First-principles data

SrSiO3 (Pm-3m), Rh substituting for Si, 1 in 8
functional: LMBJ
remark: doubtful: the run may have ended in a false, metastable or unconverged electronic or spin state
calculated widest gap near the Fermi level: 2.600 eV
calculated gap between filled and empty levels: 0.000 eV

La$_{8}$P$_{4}$SSe$_{2}$ (#12)
functional: DFT-PBEsol
density of states within about 0.4 eV of the Fermi level: 0.588 states/eV per atom
shear modulus (Hill average): 38.49 GPa
Young's modulus (Hill average): 97.70 GPa
energy of mixing from La8P4S3 and La8P4Se3 in the C2/m structure: 6.302 meV/atom
Poisson's ratio (Hill average): 0.269
longitudinal speed of sound in a polycrystal: 4.651 km/s

Fe$_{2}$Cu$_{4}$Al$_{5}$In$_{3}$ intermetallic (#5)
functional: DFT-r2SCAN
density: 6.400 g/cm³
mean distance to the nearest neighbour: 2.541 Å
lattice constant a: 6.019 Å
lattice constant b: 12.00 Å
lattice constant c: 6.071 Å
β of the conventional cell: 90.56 °

indium selenide (InSe$_{2}$), neutral Se vacancy defect (Vac$_{Se}$) (next to 3 In) in a sheet, 24-atom cell
functional: DFT (LDA)
calculated widest gap near the Fermi level: 0.421 eV
calculated gap between filled and empty levels: 0.000 eV

La$_{3}$NbBi$_{5}$ intermetallic (#193)
functional: DFT-PBEsol
volume: 28.6 Å³ per atom

magnesium tin oxide (Mg$_{6}$SnO$_{8}$) (#225)
functional: DD-r2SCANH
calculated widest gap near the Fermi level: 7.508 eV
calculated gap between filled and empty levels: 7.508 eV

manganese tin selenide (Mn$_{3}$Sn$_{2}$Se$_{2}$) (#166), Sn-site Sb (Sb$_{Sn}$) (12-fold site), 1 in 8
functional: AM05
remark: doubtful: it includes the strain energy of another functional's geometry
substitution energy: 0.29 eV

Pt$_{4}$SSe$_{5}$Te$_{2}$ (#156), Te-site As (As$_{Te}$) (site 1 of 2), 1 in 6
functional: HSE06+D3(BJ)
density of states within about 0.4 eV of the Fermi level: 0.159 states/eV per atom

Zr$_{3}$CoAl$_{3}$Sn$_{2}$ intermetallic (#189), (10$\bar{1}$0) surface plane, 6.0 Å film
functional: DFT-r2SCAN
net magnetic moment: 0.00 μB per atom

Sr$_{3}$Pd intermetallic (#63), Sr-site Hf (Hf$_{Sr}$) (14-fold site), 1 in 18
functional: optB88-vdW
remark: doubtful: it includes the strain energy of another functional's geometry
substitution energy: 1.76 eV

O$_{2}$Si (#148), Si-site Ga (Ga$_{Si}$), 16.7% Ga
functional: r2SCAN0
calculated widest gap near the Fermi level: 4.746 eV
calculated gap between filled and empty levels: 3.270 eV
net spin moment of the cell: 1 μB
largest spin moment on one atom: 0.436 μB
measured: undoped O2Si (phase not stated): band gap = 9.0 eV (300 K)

magnesium zinc oxide (Mg$_{7}$ZnO$_{8}$) (#47), neutral O vacancy defect (Vac$_{O}$) (site 3 of 4), 32-atom cell
functional: DD-r2SCANH
calculated widest gap near the Fermi level: 5.066 eV
calculated gap between filled and empty levels: 5.066 eV

BeGeN2 (Pna21), (100) surface, 10.3 Å film
functional: DFT-PBEsol
calculated smallest direct gap: 1.445 eV
measured: bulk BeGeN2 (Pmc21): band gap = 4.9 eV (powder, diffuse reflectance)

Fe$_{3}$Ir$_{8}$ intermetallic, slab model of the (100) surface, about 8 Å thick ({510} on the underlying cubic axes), with Co for the outermost Ir
functional: DFT-HSE06
calculated band gap: 0.00 eV

Cs2NaTiBr6 (Fm-3m)
functional: DFT-r2SCAN
net magnetic moment: 0.10 μB per atom

HfNb$_{11}$ intermetallic (#12), neutral antisite Hf on the Nb sublattice (Hf$_{Nb}$) (site 2 of 5), 36-atom cell, Nb-rich
functional: DFT-PBEsol
formation energy: -0.02 eV